DFT results

| formula | space group | case | theory | remark | result | measured |
|---|---|---|---|---|---|---|
| AsO4Sc5 | Immm, orthorhombic | - | MACE-MPA-0 (machine-learned potential) | - | V/N 13 Å³ per atom | - |
| ZnGa2GeO6 | R3 | on the lattice of ZnIn2GeO6 | sX-LDA | - | computed energy band gap 3.4 eV | - |
| lanthanum scandium antimonide La5ScSb6 | C2/m, monoclinic | - | DFT-PBEsol | - | ΔEf -1.2 eV per atom | - |
| strontium vanadium oxide Sr3V2O8 | R-3m, rhombohedral | under biaxial strain of +1% in the (10-10) plane | DFT-r2SCAN | - | V/N 14 Å³ per atom | unstrained Sr3V2O8 (R-3m): volume 14.10 Å³/atom (diffraction) |
| Ba3ZrTi2O9 | Amm2 | - | LAK | doubtful | harmonic mean of the directional hole effective masses 1.438 m_0 | - |
| C7H4Br2O | P2_1/m, monoclinic | +3% biaxial strain in (010), no Poisson relaxation | DFT (LDA) | - | conduction-band effective mass 4.46 m_0 | - |
| barium strontium rhodium germanide BaSrRhGe | R3m, rhombohedral | - | DFT-PBEsol | - | V/N 34 Å³ per atom | - |
| Pd6SbTe2 | I4mm | at 10 GPa | r2SCAN-L | - | density of states within about 0.2 eV of the Fermi energy 0.567 states/eV per atom | - |
| C14H8O2 | P2_1/c, monoclinic | at 1.5 GPa | HSE06+D3 | - | longest O bond length in the first coordination shell 1.224 Å; volume strain εV -8.989 % | - |
| BrLaO2Sr | I4mm, tetragonal | - | DFT-r2SCAN | - | ΔEf -3.2 eV per atom | - |
| Ti2Co5NiAl4 | I4/mmm | - | r2SCAN+rVV10 | - | density of states within about 0.4 eV of the Fermi energy 0.667 states/eV per atom | - |
| yttrium scandium gallium nitride YSc4GaN6 | P3m1, trigonal | - | TPSSh | - | V/N 12 Å³ per atom | - |
| In2Li2S6Si | Cc, monoclinic | - | DFT-r2SCAN | - | V/N 22 Å³ per atom | volume 21.87 Å³/atom (296 K, diffraction) |
| LuOSi | R-3m, rhombohedral | - | DFT-r2SCAN | doubtful | conduction-band effective mass 0.83 m_0 | - |
| Be5Fe | F-43m | -1.5% uniaxial strain along [001] | DFT-PBEsol | - | net spin moment 0.2 Bohr magnetons per atom | - |
| fluorite-type AuIn2 | - | under biaxial strain of +1.5% in the (110) plane | DFT-r2SCAN | - | computed energy band gap 0.0 eV | unstrained AuIn2 (Fm-3m): band gap 0 eV (a metal, no gap) |
| tin cadmium telluride SnCdTe2 | R3m, rhombohedral | - | MS2 | - | harmonic mean of the directional hole effective masses 0.394 m_0 | - |
| Ti2Mo2C3 | R-3m | - | DFT-r2SCAN | - | unit-cell parameter a 3.069 Å; unit cell dimension c 29.52 Å; mass per unit volume 6.697 g/cm³; mean NN distance 2.116 Å | - |
| Y3FeIn intermetallic | Pm-3m, cubic | - | DFT-r2SCAN | - | softest optical mode frequency at q = 0 (negative if unstable) 62.17 cm^-1 | - |
| TaCrFe4 | P-3m1 | on the lattice of TaMoFe4 | DFT-r2SCAN | - | mean NN distance 2.517 Å; ⟨d⟩ from the Cr site to its 16 NNs 2.849 Å | - |
| Heusler TiRu2Al | Fm-3m | - | MS2 | - | ΔEf -0.8 eV per atom | - |
| cadmium tungsten niobium nitride Cd2WNbN4 | P-6m2, hexagonal | at 10 GPa | OFR2 | - | density of states within about 0.2 eV of the Fermi energy 0.346 states/eV per atom | - |
| LuAgPb intermetallic | P6_3mc, hexagonal | - | DFT-PBEsol | - | ΔEf -0.4 eV per atom | - |
| C12H4I4Se2S4 | P-1, triclinic | at 2 GPa | DFT-HSE06 | - | computed energy band gap 0.2 eV | - |
| Ge4Si3 | C2/m, monoclinic | at 1 GPa | PET-OMat-S (machine-learned potential) | - | V/N 22 Å³ per atom | - |
| titanium vanadium ruthenium silicide Ti3VRu2Si4 | Amm2, orthorhombic | uniaxial [010] strain of -1.5% | MACE-MPA-0 (machine-learned potential) | doubtful: it relaxed to a cell whose proportions differ from the given one's by over 8% | ΔE vs. the undeformed cell 2.471 meV/atom; applied uniaxial stress (σ > 0 for tension) -3.720 GPa | - |
| Ti2WMoCo8 | P3m1 | - | DFT-r2SCAN | doubtful | density of states within about 0.4 eV of the Fermi energy 1.091 states/eV per atom; electron spin polarization in an energy window around EF -35.25 %; isotropic shear modulus μ (Hill approximation) 78.64 GPa; modulus of elasticity (Hill average) 209.5 GPa; C11 333.1 GPa; C12 156.2 GPa | - |
| magnesium silver aluminum telluride MgAgAlTe3 | Cm, monoclinic | - | DFT-PBEsol | doubtful | harmonic mean of the directional hole effective masses 0.604 m_0 | - |
| indium bismuth selenide In4Bi2Se9 | P-1, triclinic | - | r2SCAN-L | doubtful: it includes the strain energy of another functional's geometry | ΔEf -0.6 eV per atom | - |
| CuAuAgSn2 intermetallic | P3m1, trigonal | - | DFT-PBEsol | - | V/N 20 Å³ per atom | - |
| MgPd2Ag intermetallic | Fm-3m, cubic | - | DFT-r2SCAN | doubtful | average band velocity magnitude at EF 9.993 10⁵ m/s | - |
| potassium manganese fluoride KMnF3 | I4/mcm, tetragonal | +3% [001] uniaxial strain, lateral dimensions fixed | PBEsol+U | not the ground state | net spin moment 1.0 Bohr magnetons per atom | - |